Simulation summary

formula & space group & case & functional & result & observed \\
\hline
CuPd2Zr & I4/mmm, #139 & - & WC & N(E) within ~0.2 eV of E_F 0.394 states/eV per atom; mean Fermi speed 5.133 10⁵ m/s & - \\
Ni3Si (trinickel silicide) & I4/mmm, #139 & (100) face, slab thickness = 8.7 Å & TASK & N(E) within ~0.2 eV of E_F 0.956 states/eV per atom & - \\
GaAuMg2Sr (100) & I4mm, #107 & slab thickness = 8.9 Å & DFT-r2SCAN & N(E) within ~0.2 eV of E_F 0.671 states/eV per atom & - \\
Zn2Cu2Au2Pd & C2/m, #12 & - & DFT-HSE06 & N(E) within ~0.2 eV of E_F 0.236 states/eV per atom & - \\
InAg3Mg2 (10-10) & P-3m1, #164 & slab thickness = 16.2 Å & rVV10 & N(E) within ~0.2 eV of E_F 0.317 states/eV per atom & - \\
LaY4Ag & P4/mmm & (101) surface, 10.4 Å film & DFT-HSE06 & N(E) within ~0.2 eV of E_F 1.079 states/eV per atom & - \\
Pd2CoHf6 (010) & Amm2, #38 & slab thickness = 20.6 Å & DFT-HSE06 & N(E) within ~0.2 eV of E_F 0.745 states/eV per atom & - \\
Cu2Pd3V & - & (101)-oriented film, thickness ≈ 13 Å, indexed as {301} in the underlying tetragonal cell, Zn substituted for the outermost Cu & DFT-PBEsol & N(E) within ~0.2 eV of E_F 0.711 states/eV per atom & - \\
B1 neptunium monoselenide & - & - & DFT-r2SCAN & N(E) within ~0.2 eV of E_F 2.092 states/eV per atom; mean Fermi speed 1.375 10⁵ m/s; spin polarisation in the vicinity of the Fermi level 80.47 %; highest spin magnetic moment among all atomic sites 3.873 μ_B & ordered moment = 1.3 μB (for Np) \\
Y4RuPt3 & P4/mmm & - & DFT-HSE06 & N(E) within ~0.2 eV of E_F 0.377 states/eV per atom & - \\
Ag5La4Sr & - & (110)-oriented film, thickness ~8 Å, Zn replacing the outermost Ag atoms & DFT-HSE06 & N(E) within ~0.2 eV of E_F 0.929 states/eV per atom & - \\
In3Zr5 (110) & Fmmm, #69 & slab thickness = 7.6 Å & r2SCAN+rVV10 & N(E) within ~0.2 eV of E_F 1.200 states/eV per atom & - \\